In experiments on VPbO3 (P4mm), the volume is 13.45 Å³/atom (90 K, diffraction).
Q: What does r2SCAN give for tetragonal VPbO<sub>3</sub>?
A: The volume is 13.7 Å³/atom.

Task: estimate the r2SCAN result for Fe<sub>2</sub>CaAs<sub>2</sub> (I4/mmm).
Answer: volume 18.6 Å³/atom